{"formula": "tetragonal Li2TaNbO6 (lithium tantalum niobium oxide)", "sg": "P4/m, #83", "xc": "PET-OMAD-S (machine-learned potential)", "remark": "without LO-TO splitting", "highest Γ-point phonon frequency [cm^-1]": 866}
{"formula": "half-Heusler TiCoSb", "sg": "F-43m, #216", "case": "at 6 GPa", "xc": "r2SCAN", "remark": "without LO-TO splitting", "highest Γ-point phonon frequency [cm^-1]": 280, "lab value": "TiCoSb (half-Heusler, F-43m) at ambient pressure: highest zone-centre phonon 264 cm⁻¹ (300 K, Raman spectroscopy)"}
{"formula": "trigonal CaMg2Sb2 (calcium magnesium antimonide)", "sg": "P-3m1, #164", "case": "+1% uniaxial strain along [11-20], other dimensions held", "xc": "PBE", "remark": "without LO-TO splitting", "highest Γ-point phonon frequency [cm^-1]": 238}
{"formula": "tetragonal Ti2CO2", "sg": "I-4m2, #119", "xc": "PBE", "remark": "without LO-TO splitting", "highest Γ-point phonon frequency [cm^-1]": 734}